{"compound": "W2Mo3S6Se4", "space_group": "Cm, no. 8", "system": "freestanding sheet, 1-layer slab", "method": "EV93", "theoretical band gap [eV]": 1.60}
{"compound": "Pt5Cu6Zn", "space_group": "Immm, no. 71", "method": "hybrid DFT (HSE06)", "theoretical band gap [eV]": 0.00}
{"compound": "Nb2Al3", "space_group": "C2/m, no. 12", "method": "DFT-PBEsol", "theoretical band gap [eV]": 0.00}
{"compound": "scandium monosulfide(10-10) surface", "space_group": "P6_3/mmc, no. 194", "system": "9.2 Å slab", "method": "HISS", "theoretical band gap [eV]": 0.00, "measured": "bulk ScS (Fm-3m): band gap 0 eV (metallic, no gap)"}